Simulation summary

formula; symmetry; method; volume [Å3/atom]; expt.
CdZnTe2; P3m1; bond-order (force field); 31; -
CdI2-type PtSe2; -; PBE+D3(BJ); 20; volume = 20.18 Å³/atom (diffraction)
reidite (ZrSiO4); I41/a; DFT (PBEsol); 10; volume = 10.09 Å³/atom (diffraction)
InAl3As4; Cc; MACE-MPA-0+D3(BJ) (machine-learned potential); 24; -
Mg3ZnF8; Immm; DFT (PBEsol); 11; -
Mn2InB2; Cmmm; SevenNet-0 (machine-learned potential); 11; -
corundum-type Ti2O3; R-3c; SevenNet-l3i5 (machine-learned potential); 11; volume = 10.53 Å³/atom (diffraction)
Ca3P2O8; R-3m; DFT (PBEsol); 11; volume = 11.42 Å³/atom (diffraction)
ferrite (Fe); -; DFT (PBE); 11; volume = 11.78 Å³/atom (diffraction)
ZnGeN2; R-3m; PET-OMAD-S (machine-learned potential); 9; ZnGeN2 (Pna21): volume = 11.40 Å³/atom (diffraction)
diamond-cubic Ge; Fd-3m; WC; 24; volume = 22.63 Å³/atom (298 K, diffraction)
ZnCd2F2Br4; I4/mmm; DFT-LDA; 29; -
Y3Sc3FeSb2; Amm2; PET-OMat-S (machine-learned potential); 25; -
TiTa2Co9; Cmmm; AM05; 11; -
Li2SbNbO6; R-3; MACE-MPA-0 (machine-learned potential); 11; -
Ti3SnO8; R-3; DFT (PBE); 10; -
HfMoSi; Pnma; DFT (PBEsol); 16; -
RbAuBr3; C2/m; DFT (PBE); 37; volume = 33.93 Å³/atom (diffraction)
trigonal LiNbO3; -; PET-OMAD-S (machine-learned potential); 11; volume = 10.55 Å³/atom (diffraction)
Si7Ge; P-43m; DFT (PBE); 21; -
TaWMo; P3m1; PET-OMat-S (machine-learned potential); 17; -
MoRu3Si4; P-6m2; DFT (PBEsol); 13; -
In2Ga2Te3S; R3m; PBE+D3(BJ); 30; -
Be3ZnS2Te2; R3m; r2SCAN meta-GGA; 20; -
MoReS4; Pm; PBE+D3(BJ); 17; -
SnGe2Si5C4; Pm; DFT (PBEsol); 14; -
PdNiGaAl; P4mm; DFT (PBEsol); 13; -
Mg2Hg2Se2TeS; Pm; DFT (PBE); 29; -
bcc Ta; -; DFT (PBEsol); 18; volume = 18.06 Å³/atom (diffraction)
TaPb2SiGe4; P-42m; DFT (PBE); 28; -
MgZnO2; Cmmm; r2SCAN meta-GGA; 12; -
NaAg2In3S6; C2/m; DFT (PBEsol); 20; -